DFT results

PBE+D3(BJ) run on Mo3VS8 (No. 187), bromine on the sulfur site (Br_{S}) (site 2 of 4), 12.5% Br-doped (remark: doubtful) finished: density of states within about 0.4 eV of the Fermi energy = 0.097 states/eV per atom
revTPSS run on MoAs (P63/mmc) finished: density of states within about 0.4 eV of the Fermi energy = 0.492 states/eV per atom
MEAM (force field) run on Fe2CoNi (No. 119) (remark: without LO-TO splitting) finished: maximum zone-center phonon frequency (no LO-TO splitting) = 289 cm⁻¹
DFT (LDA) run on BiRu2AsO6 (No. 146) finished: theoretical widest gap in the density of states around EF = 0.745 eV, theoretical energy of the lowest unoccupied state relative to the highest occupied state = 0.000 eV
Tersoff (force field) run on Ge (No. 206) finished: average volume per atom = 21.0 Å³/atom [experimental value: Ge (Fd-3m): volume 22.63 Å³/atom (298 K, diffraction)]
revTPSS run on c-BN(110) surface, 5.1 Å thin film finished: ionization potential = 6.49 eV
r2SCAN+rVV10 run on Ir2PdNi3Si3 (Amm2) finished: density of states within about 0.4 eV of the Fermi energy = 0.447 states/eV per atom
DFT-PBEsol run on InAlO3 (R3c), (11-20) surface, 10.3 Å film finished: surface energy per unit area = 1.43 J/m^2